1. H2N–Si–Si–Cl dimers: DFT-PBE ΔE(strain + steric) 0.03 eV per dimer
2. TiSnO₃ (I4/m, #87): DFT (r2SCAN) cell volume per atom 14.4 Å3/atom
3. LiTlCl4 (P21/c), (011) surface: r²SCAN+rVV10 E_surf 0.22 J m-2
4. KMo₃Se₃ (P6₃/m, #176), (21-30) face: DFT-PBE (remark: perhaps lowered by a distortion) E_surf 0.17 J m-2
5. Y₂Zr₄C₃N₃ (P-3m1, #164): DFT (r2SCAN) formation energy per atom -1.51 eV/atom
6. α-cadmium diphosphide: r²SCAN+rVV10 calculated minimum vertical gap between the valence and conduction bands 1.91 eV; vs experimental value: CdP2 (P43212): band gap 2.02 eV (single crystal, 293 K)
7. ThN2H2 (P21/m), (100) surface: r²SCAN+rVV10 E_surf 0.39 J m-2
8. KNi₂As₂ (C2/m, #12): DFT (r2SCAN) mass density 4.96 g/cm³, atomization energy per atom 3.64 eV/atom, total density of states (TDOS) at E_F 0.325 per eV per atom
9. CdGa₂Se₂S₂ (C2, #5): DD-r²SCANH with spin-orbit coupling calculated E_gap 3.25 eV; vs experimental value: CdGa2Se2S2 (phase not stated): band gap 2.67 eV (300 K, direct, absorption)
10. ZrO2: monoclinic ZrO2 with 1 Cl, 1 Nb and 1 O added, and 1 Zr removed, structure 3079fc: PBEsol ΔE vs. initial structure 0.38 eV
11. CdAl₂PoTe₃ (Cm, #8): HSE06+D3 formation energy per atom -0.44 eV/atom
12. UPtAl (P-62m, #189): DFT (r2SCAN) magnetization M 0.00 μB per atom; vs experimental value: net moment 0.46 μB/atom (at a low temperature, from the magnetisation, on a single crystal)
13. Ra2Ca2Bi2O (P63/mmc): hybrid DFT (HSE06) calculated minimum vertical gap between the valence and conduction bands 1.54 eV
14. MgBrCl (P-3m1): r²SCAN+rVV10 mass density 3.05 g/cm³, E_compound − E_competing phases 20 meV atom⁻¹, atomization energy per atom 3.49 eV/atom
15. VW (Cmmm, #65): r²SCAN+rVV10 mass density 13.46 g/cm³, atomization energy per atom 6.73 eV/atom, total density of states (TDOS) at E_F 0.92 per eV per atom
16. CaYAlO4 (I4mm): DFT (r2SCAN) (remark: without LO-TO splitting) maximum zone-center phonon frequency (no LO-TO splitting) 810 1/cm